With PET-OMat-S (machine-learned potential), we obtain for cobalt(III) phosphate [P3121] a shear modulus (VRH average) of 16.14 GPa, a Hill Young's modulus EH of 39.97 GPa, an elastic stiffness constant C11 of 39.24 GPa, an elastic stiffness constant C12 of 13.62 GPa, an elastic stiffness constant C13 of 17.94 GPa and an elastic stiffness constant C33 of 56.37 GPa. With PBEsol, we obtain for half-Heusler MnPtSn [F-43m] a V/N of 19.1 Å^3/atom. Measurements on MnPtSn (F-43m) find a volume of 20.47 Å³/atom (diffraction). With PBE+U, we obtain for Gd2Fe15Cu2 [R-3m] a magnetic moment of 0.82 Bohr magnetons per atom. Calculations on tungstenite (tungsten disulfide) [P63/mmc] with rev-vdW-DF2 yield a ρ of 7.601 g/cm^3, an average nearest-neighbour interatomic distance of 2.418 angstrom, an a-axis length of 3.173 angstrom, a unit cell dimension c of 12.43 angstrom and an average distance from the S site to its 3 nearest neighbors of 2.418 angstrom. As measured, it has a density of 7.5 g/cm³ (tungstenite, hexagonal, 283 K) and a = 3.153, c = 12.343 Å (hexagonal 2H, powder, 300 K, X-ray PDF refinement). Calculations on PdPt [Fd-3m] with LAK (remark: doubtful) yield a near-Fermi-level density of states (DOS, window half-width ≈ 0.4 eV) of 1.444 states/eV per atom. Calculations on fcc tantalum with r2SCAN+rVV10 yield a V/N of 18.6 Å^3/atom. Experiment gives Ta (P-421m) a volume of 18.41 Å³/atom (diffraction). With r²SCAN, we obtain for ZrPb4Ge5 [I-4] a conduction-band effective mass of 0.41 m₀. Calculations on GeHf2O6 [C222] with MACE-MPA-0+D3(BJ) (machine-learned potential) yield a wavenumber of the lowest-lying optical phonon at the Brillouin zone centre (negative if imaginary) of -78.16 1/cm. With PBEsol, we obtain for ordered ScGa0.5Al0.5O3 [Cm] a d_avg (Sc site to first-shell neighbours) of 2.068 angstrom. Calculations on Al3As2P [P3m1] ((0001)-plane biaxial strain: +1%) with GFN1-xTB (tight binding) yield an energy relative to the unstrained structure of 1.843 meV per atom and an average in-plane stress (σxx + σyy)/2 (tensile > 0) of 1.346 GPa. Calculations on Bi7Pt4Sb [R3] ((0001)-plane biaxial strain: -0.8%) with PBEsol yield a V/N of 24.8 Å^3/atom. With r²SCAN, we obtain for niobium phosphide [P-6m2] a near-Fermi-level density of states (DOS, window half-width ≈ 0.2 eV) of 0.192 states/eV per atom. Calculations on N3NbV2 [P-3m1] with PBEsol yield a ρ of 7.170 g/cm^3, an average nearest-neighbour interatomic distance of 2.071 angstrom, an a-axis length of 2.950 angstrom, a unit cell dimension c of 7.276 angstrom and an average distance from the V site to its 6 nearest neighbors of 2.051 angstrom. With LDA+U, we obtain for Cl4Cr4OS3 [Pmm2] a magnetic moment of 1.00 Bohr magnetons per atom. With r²SCAN, we obtain for CaCH2O3Cl [C2/m] (+2% biaxial strain in the (001) plane) a distance from C to its farthest first-shell neighbor of 1.263 angstrom and a lattice strain Δd/d0 of the (001) planes of -1.379 %. With PBEsol, we obtain for Al4FeHgSe8 [F-43m] (with the lattice vectors of HgFeAl4S8) a magnetic moment of 0.28 Bohr magnetons per atom. With LDA, we obtain for CaF2 [Fm-3m] (+0.5% biaxial strain in the (111) plane) a wavenumber of the lowest-lying optical phonon at the Brillouin zone centre (negative if imaginary) of 270.8 1/cm and an ε∞ (isotropic average) of 2.366. Measurements on unstrained CaF2 (Fm-3m) find an electronic permittivity of 2.056 (at visible frequencies). With PBE, we obtain for ordered Cd0.5Zn0.5Se0.5Te0.5 [P3m1] a V/N of 29.2 Å^3/atom. Calculations on ordered W0.5Mo0.5Se0.75Te1.25 [Pm] ((001)-plane biaxial strain: +0.75%) with r2SCAN+D3(BJ) yield a V/N of 24.2 Å^3/atom. Calculations on diamond-cubic germanium with PBE yield a V/N of 24.7 Å^3/atom. Measurements on it find a volume of 22.64 Å³/atom (298 K, diffraction). With SevenNet-l3i5 (machine-learned potential), we obtain for Ru8GeSi7 [R3] a shear modulus (VRH average) of 54.28 GPa, a Hill Young's modulus EH of 142.4 GPa, an elastic stiffness constant C11 of 228.7 GPa, an elastic stiffness constant C12 of 87.24 GPa, an elastic stiffness constant C13 of 63.52 GPa and an elastic stiffness constant C33 of 247.2 GPa. With MACE-MPA-0 (machine-learned potential), we obtain for ordered Hf0.5Ti0.5NbSi2 [R3m] a ΔEf of -0.38 eV/atom. Calculations on C2Mn2Rh [Cmcm] with PBE yield a magnetic moment of 1.06 Bohr magnetons per atom. Calculations on AgAlCoPt [F-43m] (with the lattice vectors of RuPtAgAl) with PBEsol yield an average nearest-neighbour interatomic distance of 2.667 angstrom and an average distance from the Co site to its 8 nearest neighbors of 2.667 angstrom.